First-principles data

| Formula | Space group | System | observed | Method | Remark | Result |
|---|---|---|---|---|---|---|
| TaRuCoPt | #47 | - | - | LDA | - | density of states within about 0.2 eV of the Fermi level 0.722 states/eV per atom; mean Fermi velocity 3.682 10⁵ m/s |
| BaAgNaSe<sub>2</sub> | #67 | using the BaAgCuSe<sub>2</sub> cell parameters | - | LDA | - | calculated band gap 0.92 eV |
| CaRuAs | P4/nmm | - | - | rVV10 | - | volume 20.5 Å³ per atom |
| Co3Si | Pm-3m | - | - | MACE-MPA-0 (machine-learned potential) | - | bulk modulus 235 GPa |
| TaNiGa<sub>2</sub> | #123 | - | - | TM | - | volume 14.1 Å³ per atom |
| h-BN | - | (0001) in-plane biaxial strain of -1.5% | - | GFN1-xTB (tight binding) | - | energy relative to the unstrained cell 14.63 meV/atom; mean in-plane stress, positive in tension -17.59 GPa |
| MgScAlTe<sub>4</sub> | #82 | - | - | PET-OMAD-S (machine-learned potential) | - | lowest optical phonon at the zone centre (negative if imaginary) 49.91 cm⁻¹ |
| Ga<sub>4</sub>SbSe<sub>3</sub> | #139 | - | - | r2SCAN | - | formation energy -0.31 eV per atom |
| La<sub>2</sub>Pt<sub>5</sub>Si<sub>2</sub> | #123 | - | - | PET-OMat-S (machine-learned potential) | without LO-TO splitting | highest zone-center phonon 331 cm⁻¹ |
| ZrSeTe | #12 | -1.6% strain applied along the [010] axis | - | r2SCAN+D3(BJ) | - | lattice constant a 14.56 Å; lattice constant b 3.829 Å; lattice constant c 6.747 Å; density 5.849 g/cm³; mean distance to the nearest neighbour 2.748 Å; shortest distance from Zr to its first shell of neighbours 2.668 Å |
| Ti<sub>2</sub>PtCuAl<sub>2</sub> | #187 | -2.4% strain along [1-100], no Poisson relaxation | - | HSE06 | - | density of states within about 0.2 eV of the Fermi level 0.567 states/eV per atom; energy relative to the unstrained cell 8.041 meV/atom; uniaxial stress, positive in tension -7.348 GPa |
| ZnTe | F-43m | +3.38% shear strain between [110] and [001] | unstrained ZnTe (F-43m): band gap 2.26 eV, hole mass 0.6 m_e (300 K) | HSE06 | - | calculated smallest direct gap 2.026 eV; hole mass (harmonic mean over directions) 0.252 m_e; energy relative to the unstrained cell 3.287 meV/atom; shear stress 1.079 GPa |